First-principles data

When TaTi₂PdSi₄ in Pmmm is calculated with PBE+SOC, the calculated energy band gap is 0.0 eV.

In the lab, Li2CO3 (C2/c) shows an optical gap of 7.5 eV (roughly, between 7.1 and 7.6 eV by the onset's assumed shape, at 295 K, by reflection electron energy loss spectroscopy). When lithium carbonate in C2/m is calculated with HSE06@PBE, the calculated energy band gap is 6.6 eV.

We ran optB88-vdW on ordered Hf₀.₅Zr₀.₅STe₀.₅Se₀.₅ in Pm ((001) in-plane biaxial strain of -3.6%) and found that its calculated energy band gap is 0.0 eV.

We ran DFT-PBE on Ag₃Bi₂SbS₆ in P3̄m1 (at 3 GPa) (remark: doubtful: the gap is so narrow that the bands may be crossed or inverted) and found that its calculated energy band gap is 0.1 eV.

When ordered Hf₀.₅Zr₀.₅N in P6̄m2 (under uniaxial strain of +0.5% in the [11̄00] direction) is calculated with LAK, the calculated energy band gap is 0.0 eV.

When a sheet of BiTeI (+1.5% biaxial strain in its plane) is calculated with PBE+SOC, the calculated energy band gap is 0.8 eV.

Experiment gives SiC (4H, P63mc) a band gap of 3.2 eV (indirect). We ran GW (G0W0@PBE) on silicon carbide in P3m1 and found that its calculated energy band gap is 2.6 eV.

We ran DFT-r2SCAN on Ti₃TaNb₄Ru₈ in P4mm ((100) in-plane biaxial strain of +1%) and found that its calculated energy band gap is 0.0 eV.

In experiments on unstrained GeO2 (rutile, P42/mnm), the band gap is 4.68 eV (10 K, optical absorption). We ran GW (G0W0@PBEsol) on rutile germanium dioxide in P4₂/mnm (under uniaxial strain of -1.5% in the [001] direction) and found that its calculated energy band gap is 3.9 eV.

We ran DFT-r2SCAN on In4Sb3I3 in P2/m (-0.75% biaxial strain in the (001) plane) and found that its calculated energy band gap is 0.0 eV.

Experiment gives MoSe1.5Te0.5 (alloy, P63/mmc) an optical gap of 1.42 eV (1 layer, photoluminescence peak). When ordered MoSe₁.₅Te₀.₅ in P3m1 is calculated with PBE0, the calculated energy band gap is 1.7 eV.

Measurements on Y2O3 (cubic, Ia-3) find a band gap of 5.6 eV. When A-type Y2O3 in P-3m1 is calculated with GW (G0W0@PBE), the calculated energy band gap is 5.8 eV.